DFT results

[LDA] ordered Ga0.75Al0.25As0.5Sb0.5 in No. 25, +0.8% biaxial strain in the (100) plane: atomic volume = 25.3 Å^3/atom
[r²SCAN] CuAg2Mo2 in No. 107, +0.8% uniaxial strain along [001]: atomic volume = 15.3 Å^3/atom
[HSE] Hf2GeN in P63/mmc, -2.4% biaxial strain in the (0001) plane: atomic volume = 14.8 Å^3/atom
[SevenNet-l3i5 (machine-learned potential)] Ir2Ni4In2BC in I4/mmm: atomic volume = 12.8 Å^3/atom
[r²SCAN] AgCs3Te in No. 176, -1.5% uniaxial strain along [0001]: atomic volume = 48.8 Å^3/atom
[r²SCAN] ordered Ba0.5Sr0.5Zn in No. 123: atomic volume = 31.6 Å^3/atom
[HSE] Ga4La4O4Se3S5 in No. 6: atomic volume = 19.2 Å^3/atom
[BEEF-vdW] NiSi in No. 225: atomic volume = 13.4 Å^3/atom [observed: NiSi (Pnma): volume = 12.09 Å³/atom (diffraction)]
[HSE] Pd2Ni in I4/mmm: atomic volume = 14.0 Å^3/atom
[GAM] ScRbGeCl6 in No. 149, -2.25% biaxial strain in the (10-10) plane: atomic volume = 31.3 Å^3/atom
[r²SCAN+SOC] Nb2TiCN2 in No. 164: atomic volume = 10.5 Å^3/atom
[HISS] LuInSe2 in R3m, +0.5% biaxial strain in the (0001) plane: atomic volume = 28.0 Å^3/atom
[GGA-PBEsol] Cr3Si in Fm-3m: atomic volume = 11.2 Å^3/atom [observed: Cr3Si (Pm-3n): volume = 11.81 Å³/atom (diffraction)]
[MS2] CuRh in No. 166: atomic volume = 12.6 Å^3/atom
[HSE] AgBr3 in No. 166: atomic volume = 32.8 Å^3/atom
[Stillinger-Weber (force field)] Cd2Zn3S3Te2 in Cm: atomic volume = 25.0 Å^3/atom